DFT results

* Tl3BaInI6 [I4mm]: r2SCAN+rVV10 average volume per atom 39.7 Å³/atom
* NaAl₂Si₂ [P3̄m1, trigonal]: r²SCAN average volume per atom 21.4 Å³/atom
* alpha-MgH2 [P42/mnm]: r²SCAN average volume per atom 10.0 Å³/atom [lab value: volume = 10.27 Å³/atom (diffraction)]
* CaZrO₂ [R3̄m, rhombohedral]: r²SCAN average volume per atom 12.5 Å³/atom